Q: What does PET-OMAD-S (machine-learned potential) give for Ga2Al3N5 (space group R3m) (-1.2% biaxial strain in the (0001) plane)?
A: The mean phonon thermal conductivity κ_ph at a temperature of 300 K is 130.5 W m-1 K-1, the basal-plane (⊥ c) lattice thermal conductivity at T = 300 K is 158.3 W m-1 K-1 and the isotopically pure lattice thermal conductivity κ_pure at 300 K, averaged over x, y and z is 139.5 W m-1 K-1.

Q: What does PET-OMat-S (machine-learned potential) give for strontium oxide (space group P6_3/mmc)?
A: The mean phonon thermal conductivity κ_ph at a temperature of 300 K is 18.78 W m-1 K-1, the basal-plane (⊥ c) lattice thermal conductivity at T = 300 K is 14.67 W m-1 K-1, the lattice thermal conductivity κ_L along c at 300 K is 27.02 W m-1 K-1 and the isotopically pure lattice thermal conductivity κ_pure at 300 K, averaged over x, y and z is 18.87 W m-1 K-1.
Measurements on SrO (Fm-3m) find a thermal conductivity of 10 W/(m K) (300 K), a thermal conductivity of 12 W/(m K) (300 K) and a thermal conductivity of 10 W/(m K) (ceramic, 298 K).

Q: What does PET-OMat-S (machine-learned potential) give for In3Al2Sb5 (space group I-4m2)?
A: The mean phonon thermal conductivity κ_ph at a temperature of 300 K is 8.602 W m-1 K-1, the basal-plane (⊥ c) lattice thermal conductivity at T = 300 K is 9.949 W m-1 K-1 and the isotopically pure lattice thermal conductivity κ_pure at 300 K, averaged over x, y and z is 8.650 W m-1 K-1.

Q: What does PET-MAD-S 1.6+D3(BJ) (machine-learned potential) give for trigonal Se (space group P3121) (+3% uniaxial strain along [0001])?
A: The mean phonon thermal conductivity κ_ph at a temperature of 300 K is 1.867 W m-1 K-1, the basal-plane (⊥ c) lattice thermal conductivity at T = 300 K is 0.663 W m-1 K-1, the lattice thermal conductivity κ_L along c at 300 K is 4.275 W m-1 K-1 and the isotopically pure lattice thermal conductivity κ_pure at 300 K, averaged over x, y and z is 1.894 W m-1 K-1.
Measurements on unstrained Se (P3121) find a thermal conductivity of 4.5 W/(m K) (along c, 300 K). Measurements on unstrained Se (gray (trigonal), P3121) find a thermal conductivity of 1.31 W/(m K) (in the basal plane, 298 K). Measurements on unstrained Se (hexagonal, P3121) find a thermal conductivity of 2.04 W/(m K) (298 K).

Q: What does r²SCAN give for Mg3ZnO4 (space group P3m1) (+0.75% biaxial strain in the (0001) plane)?
A: The mean phonon thermal conductivity κ_ph at a temperature of 300 K is 40.60 W m-1 K-1, the basal-plane (⊥ c) lattice thermal conductivity at T = 300 K is 50.24 W m-1 K-1, the lattice thermal conductivity κ_L along c at 300 K is 21.34 W m-1 K-1 and the isotopically pure lattice thermal conductivity κ_pure at 300 K, averaged over x, y and z is 44.04 W m-1 K-1.

Q: What does PET-OMAD-S (machine-learned potential) give for Ga2AlBN4 (space group P-42m) (-0.75% biaxial strain in the (001) plane)?
A: The mean phonon thermal conductivity κ_ph at a temperature of 300 K is 83.99 W m-1 K-1, the basal-plane (⊥ c) lattice thermal conductivity at T = 300 K is 90.25 W m-1 K-1, the lattice thermal conductivity κ_L along c at 300 K is 71.46 W m-1 K-1 and the isotopically pure lattice thermal conductivity κ_pure at 300 K, averaged over x, y and z is 91.92 W m-1 K-1.

Q: What does PET-OMAD-S (machine-learned potential) give for GeSi7 (space group Pmm2)?
A: The mean phonon thermal conductivity κ_ph at a temperature of 300 K is 44.96 W m-1 K-1 and the isotopically pure lattice thermal conductivity κ_pure at 300 K, averaged over x, y and z is 48.49 W m-1 K-1.

Q: What does PET-OMat-S+D3(BJ) (machine-learned potential) give for 1T-hafnium diselenide (+0.5% uniaxial strain along [0001])?
A: The mean phonon thermal conductivity κ_ph at a temperature of 300 K is 6.685 W m-1 K-1, the basal-plane (⊥ c) lattice thermal conductivity at T = 300 K is 9.065 W m-1 K-1, the lattice thermal conductivity κ_L along c at 300 K is 1.925 W m-1 K-1 and the isotopically pure lattice thermal conductivity κ_pure at 300 K, averaged over x, y and z is 6.761 W m-1 K-1.

Task: estimate the r²SCAN result for Mg3Cd2O5 (space group Immm).
Answer: mean phonon thermal conductivity κ_ph at a temperature of 300 K 8.275 W m-1 K-1 and isotopically pure lattice thermal conductivity κ_pure at 300 K, averaged over x, y and z 8.399 W m-1 K-1

Q: What does r²SCAN give for Sc2In2YN5 (space group R3m) (remark: doubtful)?
A: The mean phonon thermal conductivity κ_ph at a temperature of 300 K is 9.137 W m-1 K-1, the lattice thermal conductivity κ_L along c at 300 K is 6.625 W m-1 K-1 and the isotopically pure lattice thermal conductivity κ_pure at 300 K, averaged over x, y and z is 9.144 W m-1 K-1.

Q: What does r²SCAN give for Mg2ZnO3 (space group Immm)?
A: The mean phonon thermal conductivity κ_ph at a temperature of 300 K is 18.62 W m-1 K-1 and the isotopically pure lattice thermal conductivity κ_pure at 300 K, averaged over x, y and z is 19.11 W m-1 K-1.

Task: estimate the PET-MAD-S 1.6 (machine-learned potential) result for α-copper indium diselenide.
Answer: mean phonon thermal conductivity κ_ph at a temperature of 300 K 6.149 W m-1 K-1, basal-plane (⊥ c) lattice thermal conductivity at T = 300 K 6.031 W m-1 K-1, lattice thermal conductivity κ_L along c at 300 K 6.383 W m-1 K-1 and isotopically pure lattice thermal conductivity κ_pure at 300 K, averaged over x, y and z 6.182 W m-1 K-1
Measurements on it find a thermal conductivity of 3.7 W/(m K) (298 K) and a thermal conductivity of 0.086 W/(cm K) (chalcopyrite).

Task: estimate the PET-OMat-S (machine-learned potential) result for In2GaP3 (space group I-4m2) (at 2 GPa).
Answer: mean phonon thermal conductivity κ_ph at a temperature of 300 K 38.75 W m-1 K-1, basal-plane (⊥ c) lattice thermal conductivity at T = 300 K 42.60 W m-1 K-1 and isotopically pure lattice thermal conductivity κ_pure at 300 K, averaged over x, y and z 39.58 W m-1 K-1

Q: What does r²SCAN give for RbZnP (space group P4/nmm)?
A: The mean phonon thermal conductivity κ_ph at a temperature of 300 K is 3.216 W m-1 K-1, the basal-plane (⊥ c) lattice thermal conductivity at T = 300 K is 4.219 W m-1 K-1, the lattice thermal conductivity κ_L along c at 300 K is 1.211 W m-1 K-1 and the isotopically pure lattice thermal conductivity κ_pure at 300 K, averaged over x, y and z is 3.253 W m-1 K-1.

Task: estimate the PET-OMat-S+D3(BJ) (machine-learned potential) result for TaMnCoAl (space group F-43m) (at 4.5 GPa).
Answer: mean phonon thermal conductivity κ_ph at a temperature of 300 K 33.73 W m-1 K-1 and isotopically pure lattice thermal conductivity κ_pure at 300 K, averaged over x, y and z 33.73 W m-1 K-1

Task: estimate the PET-OMAD-S (machine-learned potential) result for Be8SeO7 (space group P3m1).
Answer: mean phonon thermal conductivity κ_ph at a temperature of 300 K 17.22 W m-1 K-1, basal-plane (⊥ c) lattice thermal conductivity at T = 300 K 15.89 W m-1 K-1, lattice thermal conductivity κ_L along c at 300 K 19.87 W m-1 K-1 and isotopically pure lattice thermal conductivity κ_pure at 300 K, averaged over x, y and z 17.87 W m-1 K-1

Q: What does r²SCAN give for hexagonal gallium nitride?
A: The mean phonon thermal conductivity κ_ph at a temperature of 300 K is 236.5 W m-1 K-1, the basal-plane (⊥ c) lattice thermal conductivity at T = 300 K is 237.1 W m-1 K-1 and the isotopically pure lattice thermal conductivity κ_pure at 300 K, averaged over x, y and z is 324.5 W m-1 K-1.
Experiment gives it a thermal conductivity of 2.3 W/(cm K), or 230 W/(m K) (bulk) and a thermal conductivity of 200 W/(m K) (single crystal, 1e+18 carriers per cm³, in the basal plane, 298 K, n-type, laser flash).

Task: estimate the PET-OMAD-S (machine-learned potential) result for cubic barium fluoride.
Answer: mean phonon thermal conductivity κ_ph at a temperature of 300 K 5.609 W m-1 K-1 and isotopically pure lattice thermal conductivity κ_pure at 300 K, averaged over x, y and z 5.620 W m-1 K-1
In experiments on BaF2 (Fm-3m), the thermal conductivity is 12 W/(m K) (fluorite, 300 K).

Task: estimate the PET-MAD-S 1.6 (machine-learned potential) result for Ga3Al5As8 (space group P3m1).
Answer: mean phonon thermal conductivity κ_ph at a temperature of 300 K 36.12 W m-1 K-1, basal-plane (⊥ c) lattice thermal conductivity at T = 300 K 42.33 W m-1 K-1, lattice thermal conductivity κ_L along c at 300 K 23.72 W m-1 K-1 and isotopically pure lattice thermal conductivity κ_pure at 300 K, averaged over x, y and z 36.64 W m-1 K-1

Q: What does r²SCAN give for ZnTe (space group F-43m)?
A: The mean phonon thermal conductivity κ_ph at a temperature of 300 K is 20.39 W m-1 K-1 and the isotopically pure lattice thermal conductivity κ_pure at 300 K, averaged over x, y and z is 21.37 W m-1 K-1.
When it is measured, the thermal conductivity is 0.18 W/(cm K), or 18 W/(m K) (cubic, 300 K).

Q: What does PET-OMat-S (machine-learned potential) give for AgAuAl2O4 (space group P-3m1) (2 + 2 superlattice)?
A: The mean phonon thermal conductivity κ_ph at a temperature of 300 K is 28.99 W m-1 K-1, the basal-plane (⊥ c) lattice thermal conductivity at T = 300 K is 32.30 W m-1 K-1, the lattice thermal conductivity κ_L along c at 300 K is 22.37 W m-1 K-1 and the isotopically pure lattice thermal conductivity κ_pure at 300 K, averaged over x, y and z is 29.14 W m-1 K-1.

Task: estimate the PET-MAD-S 1.6 (machine-learned potential) result for AgCuAl2Te4 (space group I-4).
Answer: mean phonon thermal conductivity κ_ph at a temperature of 300 K 4.194 W m-1 K-1, basal-plane (⊥ c) lattice thermal conductivity at T = 300 K 4.348 W m-1 K-1, lattice thermal conductivity κ_L along c at 300 K 3.887 W m-1 K-1 and isotopically pure lattice thermal conductivity κ_pure at 300 K, averaged over x, y and z 4.240 W m-1 K-1

Task: estimate the GGA-PBEsol result for wurtzite gallium arsenide (-1.5% biaxial strain in the (11-20) plane) (remark: doubtful: two programs disagree under PBEsol).
Answer: mean phonon thermal conductivity κ_ph at a temperature of 300 K 33.47 W m-1 K-1, lattice thermal conductivity κ_L along c at 300 K 33.73 W m-1 K-1 and isotopically pure lattice thermal conductivity κ_pure at 300 K, averaged over x, y and z 34.06 W m-1 K-1
Experimentally, unstrained GaAs (F-43m) has a thermal conductivity of 0.46 W/(cm K) (300 K).

Q: What does PET-MAD-S 1.6 (machine-learned potential) give for GeSi2 (space group I-4m2)?
A: The mean phonon thermal conductivity κ_ph at a temperature of 300 K is 77.11 W m-1 K-1, the basal-plane (⊥ c) lattice thermal conductivity at T = 300 K is 84.93 W m-1 K-1 and the isotopically pure lattice thermal conductivity κ_pure at 300 K, averaged over x, y and z is 87.64 W m-1 K-1.